DFT results

CuBa$_3$Sb$_2$O$_9$ (space group Cc) / r²SCAN+U / electron occupation of the 5p subshell per barium atom: 5.9 / mean energy of the filled barium 5p states measured from the valence band edge: -10.72 eV / electron occupation of the 3d subshell per copper atom: 9.2 / mean energy of the filled copper 3d states measured from the valence band edge: -3.32 eV / electron occupation of the 5s subshell per antimony atom: 0.7 / mean energy of the filled antimony 5s states measured from the valence band edge: -8.26 eV
MnC4H4O4·4H2O (space group No. 2) / r²SCAN+U+rVV10 / average spin moment m$_s$ per Mn site including the moments it induces: 5 μB
V$_4$Pb$_7$O$_8$F$_{18}$ (space group P2$_1$/c) / r2SCAN meta-GGA / volume per atom: 14 A^3/atom; vs experiment: volume 13.87 Å³/atom (100 K, diffraction)
ordered Mg$_{0.5}$Zn$_{2.5}$Ti$_2$ (space group P4/mmm) / r2SCAN meta-GGA / Bader volume averaged over Mg sites: 6.2 Å^3 / Bader volume averaged over Ti sites: 12.3 Å^3 / Bader volume averaged over Zn sites: 20.2 Å^3
PaGdBa$_2$O$_6$ (space group Fm$\bar{3}$m) / r2SCAN meta-GGA / computed direct band gap: 3.59 eV / computed band gap including spin-orbit coupling: 3.35 eV
C$_{16}$H$_{28}$Co$_2$N$_2$O$_{22}$P$_4$ (space group P$\bar{1}$) / r²SCAN+rVV10 / volume per atom: 9 A^3/atom
VO(H2PO2)2·H2O (space group C2/c) / r²SCAN+U+rVV10 / main component V$_{zz}$ of the EFG tensor at V: 1.65 ×10²¹ V/m² / asymmetry parameter of the electric field gradient at V: 0.52 / magnitude of e²qQ/h at the V site: 2.08 MHz / position of the highest-frequency peak in the vanadium NQR spectrum: 0.433 MHz / main component V$_{zz}$ of the EFG tensor at P: -2.93 ×10²¹ V/m² / asymmetry parameter of the electric field gradient at P: 0.52
Ag$_2$CsAsO$_4$ (space group I$\bar{4}$2m) / r2SCAN meta-GGA / computed bandgap energy: 1.3 eV
CaLiP$_3$O$_9$ (space group P$\bar{1}$) / r2SCAN meta-GGA / 44 component of the elastic stiffness tensor in Voigt notation: 28.5 GPa / 55 component of the elastic stiffness tensor in Voigt notation: 28.7 GPa / 66 component of the elastic stiffness tensor in Voigt notation: 34.8 GPa / 14 component of the elastic stiffness tensor in Voigt notation: 7.0 GPa / 15 component of the elastic stiffness tensor in Voigt notation: 1.3 GPa / 16 component of the elastic stiffness tensor in Voigt notation: -12.4 GPa
Rh$_4$RuFe (space group Pmmm) / r2SCAN meta-GGA / partial DOS of Fe 3d states at E$_F$ per eV and Fe atom: 0.61 / partial DOS of Ru 4d states at E$_F$ per eV and Ru atom: 1.03 / partial DOS of Rh 4d states at E$_F$ per eV and Rh atom: 1.04
ordered CaTe$_{0.8}$Se$_{0.2}$ (space group Immm) / r²SCAN+rVV10 / bulk modulus K: 43 GPa
Ir$_2$RuTi (space group P4/mmm) / r2SCAN meta-GGA / volume per atom: 14 A^3/atom
AuAg$_2$Sr$_2$ (space group C2/m) / r2SCAN meta-GGA / ΔH$_f$: -0.5 eV atom⁻¹
CsAlGeSe3 (space group Cmcm) / r²SCAN+rVV10 / effective electron mass in the c direction: 0.071 m_0 / electron effective mass along [100]: 1.9 m_0 / m$_e$* along b: 39 m_0
ThHTeBr (space group R3m) / r²SCAN+rVV10 / avg. Bader charge (Th): 2.14 e / avg. Bader charge (H): -0.61 e / avg. Bader charge (Te): -0.88 e / avg. Bader charge (Br): -0.66 e
ScUO4 (space group P21/c) / r²SCAN+U / bulk modulus K: 163 GPa